| crystal | symmetry | functional | calculated bandgap [eV] | experimental value |
|---|---|---|---|---|
| Cs2Sb4O11 | #12 | HSE06 | 3.80 | - |
| PtO2 | #64 | HSE06 | 3.10 | PtO2 (P-3m1): band gap 1.8 eV (nanostructure, quoted from Jin et al.) |
| Y3Ni2Sn3 | #63 | r²SCAN | 0.00 | - |
| TlReO4 | #14 | HSE06 | 4.25 | - |